compound, space group, case, theory, remark, result, lab value
tetragonal K2TeCl4, "I4/mmm, tetragonal", -, DFT (LDA), -, CBM effective mass 0.66 m_0, -
double perovskite NaLa2TaO6, -, "(010) biaxial strain, ε = -0.8%", SG4, -, volume per atom 14 Å³ per atom, -
hexagonal WSi2, "P6_222, hexagonal", +0.5% [1-100] uniaxial strain, DFT (r2SCAN), without LO-TO splitting, highest-frequency Γ mode without LO–TO splitting 423 cm^-1, "WSi2 (I4/mmm): highest zone-centre phonon 450 cm⁻¹ (film, Raman scattering)"
tetragonal Zr4PdAg3, "P4/mmm, tetragonal", -, AM05, -, electronic density of states near the Fermi level (within about 0.2 eV) 1.023 states/eV per atom, -
Sr4ZrPb3O12, P-1, -1.6% biaxial strain in the (010) plane, DFT (r2SCAN), -, volume per atom 14 Å³ per atom, -
monoclinic HfPtS3Se, "Cm, monoclinic", -, rVV10, -, E_form -0.9 eV per atom, -
trigonal ZrNbAlC, "P-3m1, trigonal", -, DFT-PBEsol, -, polycrystalline shear wave velocity 4.297 km/s; ΘD (elastic) 565.8 K, -
orthorhombic In2Ga4PAs5, "Pmm2, orthorhombic", -3.6% [001] uniaxial strain, GW (G0W0 from r2SCAN), -, computed direct band gap 1.089 eV, -
orthorhombic CoNiB2, "Amm2, orthorhombic", 4 GPa, BEEF-vdW, -, volume per atom 8 Å³ per atom, -
AuSn2Bi, C2/m, -, PET-OMat-S (machine-learned potential), -, volume per atom 28 Å³ per atom, -
rhombohedral B5P2As2Sb, "R3m, rhombohedral", -, PBE0, -, computed direct band gap 3.201 eV, -
monoclinic Cd2Mg3ZnS6, "Cm, monoclinic", -, SevenNet-0 (machine-learned potential), -, VRH shear modulus G 20.13 GPa; Hill-averaged Young's modulus 53.78 GPa; highest phonon frequency at q = 0 for the cell used in the calculation 331.4 cm^-1; Poisson's ratio (Voigt–Reuss–Hill average) 0.336; polycrystalline longitudinal sound velocity 5.004 km/s; polycrystalline shear wave velocity 2.487 km/s, -
PbS2, I4/mcm, +3.6% uniaxial strain along [100], DFT (r2SCAN), -, elastic strain energy 3.422 meV per atom; uniaxial tensile stress (negative in compression) 1.295 GPa, -
CuAlCOCl4, P-1, +0.5% uniaxial strain along [100], HSE06+D3(BJ), doubtful: the cell may not be fully relaxed, computed direct band gap 5.538 eV, -
Gd3RhZn2, P4/mmm, -, DFT-PBEsol, -, volume per atom 21 Å³ per atom, -
trigonal Cd2HgZnS4, "P3m1, trigonal", -, LMBJ, -, mh* (harmonic average over directions) 0.573 m_0, -
RuO2, P42/mnm, -, PBEsol+DMFT, -, largest lasting magnetic moment of any d shell in the paramagnetic regime 0.680 μ_B; largest instantaneous d-electron local moment 1.670 μ_B; QP mass enhancement 1.694, -
tetragonal CaScTaPt2, "I-4m2, tetragonal", -, DFT (r2SCAN), -, E_form -0.8 eV per atom, -
tetragonal TiRuRh2, "P4/mmm, tetragonal", -, MACE-MPA-0 (machine-learned potential), -, E_form -0.5 eV per atom, -
monoclinic Mg3VO4, "P2/c, monoclinic", -, PBEsol+U, -, computed direct band gap 2.280 eV, -
monoclinic MgGeO3, "P2_1/m, monoclinic", "(001) biaxial strain, ε = +3.6%", HSE06+D3, -, maximum distance from O to its first-shell neighbors 1.797 Å; perpendicular strain ε⊥ along the (001) normal -3.264 %, -
tetragonal NiAg4, "I4/m, tetragonal", -, DFT-PBEsol, -, electronic density of states near the Fermi level (within about 0.4 eV) 0.602 states/eV per atom; VRH shear modulus G 37.43 GPa; Hill-averaged Young's modulus 102.8 GPa; c11 175.3 GPa; c12 103.9 GPa; c13 125.0 GPa, -
tetragonal AgCu2Al, "I-4m2, tetragonal", -, hybrid DFT (HSE06), -, electronic density of states near the Fermi level (within about 0.2 eV) 0.250 states/eV per atom; avg. Fermi velocity vF 11.94 10⁵ m/s, -
rhombohedral InGaAl2N4, "R3m, rhombohedral", -, DFT (r2SCAN), -, min. optical phonon freq. at Γ (imag. as negative) 87.33 cm^-1; ε∞ (isotropic average) 5.333; static refractive index n(0) averaged over directions 2.309, -
trigonal In3Ga3P4Sb2, "P3m1, trigonal", "[11-20], [1-100] shear strain component = +1.5%", DFT-PBEsol, -, elastic strain energy 0.631 meV per atom; τ_shear 0.529 GPa, -
tetragonal Rb2MgSiSe4, "I-42m, tetragonal", -, DFT-PBEsol, -, volume per atom 28 Å³ per atom, -
tetragonal Sr2H2BrI, "P4mm, tetragonal", -, PET-MAD-S 1.6+D3(BJ) (machine-learned potential), without LO-TO splitting, highest-frequency Γ mode without LO–TO splitting 918 cm^-1, -
Sn3S3Se2Te, P3m1, on the lattice of Zr3S3Se2Te, DFT (r2SCAN), -, electronic density of states near the Fermi level (within about 0.2 eV) 0.150 states/eV per atom, -
rhombohedral ordered GaAs0.4Sb0.6, "R-3m, rhombohedral", in the In5As2Sb3 lattice, DFT (LDA), -, computed band-gap energy 0.0 eV, -
tetragonal AlBAs2, "P-4m2, tetragonal", -, DFT-PBEsol, -, volume per atom 18 Å³ per atom, -
cubic LiTiRhGe, "F-43m, cubic", -, DFT (r2SCAN), -, E_form -0.8 eV per atom, -
Ba2PdAuP2, P-6m2, -, DFT-PBEsol, -, c44 31.84 GPa; Poisson's ratio (Voigt–Reuss–Hill average) 0.291; polycrystalline longitudinal sound velocity 4.023 km/s; polycrystalline shear wave velocity 2.183 km/s; ΘD (elastic) 250.8 K, -